crystal & space group & system & functional & remark & result & lab value \\
\hline
cubic intermetallic Ni₂BeZn & Fm3̄m, No. 225 & - & DFT-r2SCAN & - & E_form -0.3 eV atom⁻¹ & - \\
orthorhombic titanium aluminum germanide Ti₂AlGe₂ & Pmmn, No. 59 & - & DFT-r2SCAN & - & E_form -0.5 eV atom⁻¹ & - \\
orthorhombic lithium cobalt fluoride LiCoF₄ & Pnc2, No. 30 & - & PBE+U & - & cell volume per atom 11 Å³/atom & LiCoF4 (P21/c): volume 10.61 Å³/atom (diffraction) \\
monoclinic K₄B₁₈H₂₈ & C2/m, No. 12 & - & G0W0@r²SCAN & - & calculated lowest direct energy gap at the G0W0 level including spin–orbit interaction 8.32 eV; calculated minimum direct gap minus fundamental gap from G0W0 with spin-orbit coupling 0.09 eV & - \\
CoFeF6 & P-1 & - & r²SCAN+U & - & mass per unit volume 3.51 g/cm³; decomposition energy (negative if stable) 13 meV atom⁻¹ & - \\
YHfNbO6 & P312 & - & DFT-PBE & - & magnetization M 0.0 Bohr magnetons per atom & - \\
trigonal Sn₂TeS₆ & P3̄1m, No. 162 & - & DFT-PBE & - & cell volume per atom 28 Å³/atom & - \\
tetragonal lutetium protactinium oxide LuPaO₄ & I4₁/amd, No. 141 & - & DFT-r2SCAN & - & cell volume per atom 13 Å³/atom & - \\
Ag2GeTe3 & Cc & - & DFT-r2SCAN & - & magnetization M 0.0 Bohr magnetons per atom & - \\
tetragonal calcium rhodium silicide CaRh₂Si₂ & I4/mmm, No. 139 & - & DFT-r2SCAN & - & modulus of rigidity 84 GPa; tensile modulus 207 GPa & - \\
CsTlCu2Se2 & P4mm & - & AFQMC on cohesion (with the RPA's size correction) & - & auxiliary-field QMC cohesive energy E_coh 3.15 eV atom⁻¹; ratio of the correlation contribution to the total cohesive energy 52 % & - \\
orthorhombic Mn₂GeO₅ & Pmmn, No. 59 & - & r²SCAN+U+rVV10 & - & calculated band-gap energy 1.6 eV & - \\
Sr2SiSe4 & P21/m & - & DFT-r2SCAN & - & cell volume per atom 28 Å³/atom & - \\
cubic mercuric fluoride & - & ion: F, by: vacancy, directions: 1 & r²SCAN (on a learned potential's structures, which DFT didn't relax again where its forces were small, with any size correction from that potential's own relaxations) & - & fluorine vacancy migration energy 0.17 eV & - \\
tetragonal lithium magnesium aluminum hydride LiMgAlH₆ & P4₂nm, No. 102 & - & DFT-r2SCAN & - & mass per unit volume 1.34 g/cm³; decomposition energy (negative if stable) 9 meV atom⁻¹; crystal binding energy relative to isolated atoms 2.56 eV atom⁻¹ & - \\
orthorhombic hafnium iron germanide Hf₃Fe₄Ge₄ & Immm, No. 71 & - & DFT (LDA) & the magnetic order is undecided & maximum atomic magnetic moment μ_max 0.53 μ_B; volume magnetization μ_0M 0.00 T; magnitude of the spin polarization at the Fermi level 0.0 %; energy change from FM to the most stable non-FM ordering -1 meV per magnetic atom & - \\
HfOsB & Pnma & - & DFT-r2SCAN & - & cell volume per atom 13 Å³/atom & - \\
monoclinic Sr₂NaIO₆ & P2₁/c, No. 14 & - & DFT-r2SCAN & - & E_form -2.0 eV atom⁻¹ & - \\
monoclinic strontium scandium tantalum oxide Sr₂ScTaO₆ & C2/m, No. 12 & - & DFT-HSE06 & - & magnetization M 0.0 Bohr magnetons per atom & - \\
YbB6 & Pm-3m & - & DFT-r2SCAN & - & E_form -0.5 eV atom⁻¹ & - \\
orthorhombic Al₂ClF₅ & Cmcm, No. 63 & - & r²SCAN+rVV10 & - & E_form -3.5 eV atom⁻¹ & - \\
rhombohedral lithium manganese chromium oxide LiMn₂CrO₆ & R3, No. 146 & - & DFT-PBE & - & cell volume per atom 9 Å³/atom & - \\
triclinic lanthanum iron molybdenum oxide La₃Fe₂Mo₂O₁₂ & P1, No. 1 & - & DFT-r2SCAN & the magnetic order is undecided & maximum atomic magnetic moment μ_max 3.62 μ_B; volume magnetization μ_0M 0.34 T; magnitude of the spin polarization at the Fermi level 100 %; energy change from FM to the most stable non-FM ordering 3 meV per magnetic atom & - \\
cubic lithium manganese nitride LiMnN & F4̄3m, No. 216 & - & DFT-r2SCAN & - & magnetization M 0.0 Bohr magnetons per atom & - \\
triclinic lithium iron fluoride Li₅Fe₃F₁₂ & P1, No. 1 & - & r²SCAN+U & - & cell volume per atom 10 Å³/atom & - \\
orthorhombic sodium platinum hydride Na₃PtH₅ & Imm2, No. 44 & - & DFT-r2SCAN & - & magnetization M 0.0 Bohr magnetons per atom & - \\
CdSiN2 & Pna21 & - & an optimally tuned hybrid (PBE-based) & - & optimally tuned α_SR 22.8 %; quadratic spread of the Wannier function used to tune the functional 1.50 Å² & - \\
monoclinic tetraphosphorus nonaoxide & Cc, No. 9 & - & r²SCAN+D4 & - & mass per unit volume 2.55 g/cm³; decomposition energy (negative if stable) 65 meV atom⁻¹ & - \\
LiBi & P4/mmm & - & DFT-r2SCAN & - & mass per unit volume 7.50 g/cm³; decomposition energy (negative if stable) 17 meV atom⁻¹; crystal binding energy relative to isolated atoms 2.33 eV atom⁻¹; DOS(E_F) 0.31 per eV per atom & density 7.43 g/cm³ (tetragonal, X-ray) \\
rhombohedral silver orthoborate & R3̄c, No. 167 & - & r²SCAN+rVV10 & - & calculated band-gap energy 1.1 eV & - \\
tetragonal cesium silver copper chloride Cs₂AgCuCl₅ & P4/mmm, No. 123 & - & r²SCAN+rVV10 & - & magnetization M 0.0 Bohr magnetons per atom & - \\
orthorhombic Sr₂TaO₆B & Cmcm, No. 63 & - & DFT-r2SCAN & - & E_form -3.1 eV atom⁻¹ & - \\